{"compound": "W3VS8", "space_group": "Pmm2", "method": "DFT-LDA", "density of states within about 0.4 eV of the Fermi level [states/eV per atom]": 0.238}
{"compound": "trigonal WSSe", "space_group": "#164", "method": "GW (G0W0 from LDA)", "remark": "doubtful", "calculated smallest direct gap [eV]": 2.297, "experiment": "WSSe (alloy, P63/mmc): optical gap = 1.77 eV (1 layer, micro-photoluminescence peak)"}
{"compound": "Sn2ZrPtS4Se4", "system": "two-dimensional crystal, uniaxial strain εyy = +0.75%, y in-plane and ⊥ shortest lattice vector", "method": "r2SCAN meta-GGA", "transverse strain in the plane [%]": -0.219}
{"compound": "Ge2ZrO6", "space_group": "Immm", "system": "on the lattice of Hf2ZrO6", "method": "DFT (PBE)", "remark": "doubtful", "density of states within about 0.2 eV of the Fermi level [states/eV per atom]": 0.041}
{"compound": "monoclinic scandium indium nitride (Sc2InN3)", "space_group": "#12", "system": "sheared by +1.8% between the [010] and [001] axes", "method": "DFT (PBEsol)", "energy relative to the unstrained cell [meV/atom]": 1.474, "shear stress [GPa]": 2.243}
{"compound": "cubic ordered K0.5Rb0.5Au", "space_group": "#225", "system": "(001)-plane biaxial strain: -0.8%", "method": "MACE-MPA-0 (machine-learned potential)", "volume [Å³ per atom]": 34}
{"compound": "orthorhombic hafnium titanium niobium silicide (HfTi2NbSi8)", "space_group": "#38", "system": "(001)-plane biaxial strain: +1.5%", "method": "SevenNet-l3i5 (machine-learned potential)", "volume [Å³ per atom]": 15}
{"compound": "cubic Li-Ag-Cd compound Li2AgCd", "space_group": "#216", "method": "DFT-LDA", "density of states within about 0.2 eV of the Fermi level [states/eV per atom]": 0.365, "mean Fermi velocity [10⁵ m/s]": 9.183}
{"compound": "trigonal ordered In0.75Ga0.25N", "space_group": "#156", "method": "HSE06 hybrid DFT", "calculated band gap [eV]": 1.0}
{"compound": "orthorhombic Fe-Co-Pd-Ni compound FeCoPdNi", "space_group": "#47", "system": "uniaxial strain ∥ [010]: +1.5%", "method": "DFT (PBEsol)", "lattice constant a [Å]": 3.538, "lattice constant b [Å]": 3.641, "lattice constant c [Å]": 3.680, "density [g/cm³]": 9.805, "mean distance to the nearest neighbour [Å]": 2.538, "shortest distance from Pd to its first shell of neighbours [Å]": 2.538}
{"compound": "trigonal ordered InSe0.75S0.25", "space_group": "#156", "system": "(0001)-plane biaxial strain: +1.5%", "method": "PBE+D3(BJ)", "remark": "doubtful: the gap is so narrow that the bands may be inverted", "hole mass (harmonic mean over directions) [m_e]": 0.087}
{"compound": "rhombohedral ordered Hf0.25Ti0.75N", "space_group": "#166", "system": "uniaxial strain ∥ [0001]: +1%", "method": "DFT (PBEsol)", "density of states within about 0.2 eV of the Fermi level [states/eV per atom]": 0.368, "energy relative to the unstrained cell [meV/atom]": 1.183, "uniaxial stress, positive in tension [GPa]": 4.020}
{"compound": "hexagonal Ni6BSi2", "space_group": "#189", "system": "(0001)-plane biaxial strain: +1%", "method": "DFT (PBE)", "volume [Å³ per atom]": 10, "experiment": "unstrained Ni6BSi2 (P-62m): volume = 10.38 Å³/atom (diffraction)"}
{"compound": "cubic calcium vanadium oxide (CaV2O6)", "space_group": "#225", "method": "DFT (PBE)", "volume [Å³ per atom]": 12}
{"compound": "Pb2ZrTiO6", "space_group": "P4/mmm", "system": "at 6 GPa", "method": "DFT-LDA", "hole mass (harmonic mean over directions) [m_e]": 0.375}
{"compound": "trigonal ordered CuS0.5Se0.5", "space_group": "#156", "system": "uniaxial strain ∥ [11-20]: -1%", "method": "rev-vdW-DF2", "mean transverse strain [%]": 0.353}
{"compound": "monoclinic samarium vanadium nickel oxide (SmV4Ni3O12)", "space_group": "#12", "method": "PBE+U", "lattice constant a [Å]": 10.57, "lattice constant b [Å]": 7.441, "lattice constant c [Å]": 7.465, "β of the conventional cell [°]": 134.7}
{"compound": "CrN", "space_group": "I4/mmm", "method": "DFT (PBE)", "volume [Å³ per atom]": 9, "experiment": "CrN (Fm-3m): volume = 8.92 Å³/atom (diffraction)"}
{"compound": "SnGeTe2", "space_group": "P4/mmm", "system": "+3% biaxial strain in the (001) plane, other dimensions held", "method": "AM05", "energy relative to the unstrained cell [meV/atom]": 21.17, "mean in-plane stress, positive in tension [GPa]": 3.616}
{"compound": "orthorhombic gallium niobium oxide (GaNbO4)", "space_group": "#26", "method": "MACE-MPA-0 (machine-learned potential)", "remark": "without LO-TO splitting", "highest zone-center phonon [cm⁻¹]": 741}
{"compound": "CoPtNi6", "space_group": "P4/mmm", "method": "MACE-MPA-0 (machine-learned potential)", "bulk modulus [GPa]": 222}
{"compound": "beta-Li3PO4", "method": "DFT (PBE)", "longest distance from P to its first shell of neighbours [Å]": 1.562}
{"compound": "gallium sulfide (GaS)", "system": "two-dimensional crystal, biaxial in-plane strain ε = +1.2%", "method": "WC", "electron affinity [eV]": 3.8}
{"compound": "K6ZnSe4", "space_group": "P63mc", "method": "DFT (PBE)", "volume [Å³ per atom]": 33}